First-principles data

Q: What does DFT-HSE06 give for Ag₃AuSe₂ [R3̄m]?
A: The calculated band gap is 2.4 eV.
Experimentally, Ag3AuSe2 (I4132) has a band gap of 0.9 eV (powder, diffuse reflectance).

Q: What does DFT-HSE06 give for Ti₄GeSiC₂ [P6̄m2]?
A: The calculated band gap is 0.0 eV.